First-principles data

Experiment gives SnSSe (alloy, P-3m1) a band gap of 1.59 eV (nanostructure, diffuse reflectance). PBE gives monoclinic SnSSe (space group C2/m) a computed VBM–CBM gap of 0.71 eV.
Experimentally, GeO2 (rutile, P42/mnm) has a band gap of 4.68 eV (10 K, optical absorption). PBEsol gives ideal beta-cristobalite GeO2 a computed VBM–CBM gap of 2.79 eV.
HSE06@PBE gives rhombohedral Li2TaNbS6 (space group R3) a computed VBM–CBM gap of 1.75 eV.
HSE06 predicts that cubic Cu4OS (space group P-43m) has a computed VBM–CBM gap of 2.40 eV.
LDA gives rhombohedral GeScGaS4 (space group R3m) (with the lattice vectors of GeScSbS4) a computed VBM–CBM gap of 0.00 eV.
Experimentally, Al3GaO6 (alloy, R-3c) has a band gap of 7.88 eV (film, XPS energy-loss onset). HSE06@PBE gives rhombohedral Al3GaO6 (space group R3) a computed VBM–CBM gap of 6.66 eV.
PBE gives orthorhombic SnGeSiCO8 (space group Imm2) a computed VBM–CBM gap of 1.94 eV.
rSCAN gives BaAu2O4 (space group I41/a) a computed VBM–CBM gap of 1.77 eV.
optB88-vdW gives trigonal Ta2NbCN2 (space group P3m1) a computed VBM–CBM gap of 0.00 eV.
AM05 gives tetragonal MnFeCo3Ni3 (space group P4mm) a computed VBM–CBM gap of 0.00 eV.
Measurements on GaP (P63mc) find a band gap of 2.19 eV (nanostructure, film, 10 K, photoluminescence excitation). BLYP+D3 gives 2H-GaP (-1.6% uniaxial strain parallel to [0001]) a computed VBM–CBM gap of 1.13 eV.
When BaTiO3 (Pm-3m) is measured, the band gap is 3.41 eV (thermal gap from high-temperature equilibrium conductivity (above 600 C), conductivity minimum vs PO2). GW (G0W0 from LDA) gives cubic perovskite BaTiO3 a computed VBM–CBM gap of 3.09 eV.
In the lab, unstrained Sb2S3 (orthorhombic stibnite, Pnma) shows a band gap of 1.7 eV (single crystal, optical absorption). GW (G0W0 from PBE) predicts that monoclinic Sb2S3 (space group C2/m) (-4.5% uniaxial strain parallel to [100]) has a computed VBM–CBM gap of 1.19 eV.
PBE gives tetragonal CaSrSn2O6 (space group P4/mmm) a computed VBM–CBM gap of 1.20 eV.
HSE06 predicts that monoclinic Ge2BiSb3Te4Se4 (space group Cm) (remark: doubtful: the step to a band edge, which was taken from another method's bands, may not hold here) has a computed VBM–CBM gap of 0.00 eV.
PBE gives Ge3C (space group P-4m2) (+2.4% shear strain between [100] and [001]) a computed VBM–CBM gap of 0.00 eV.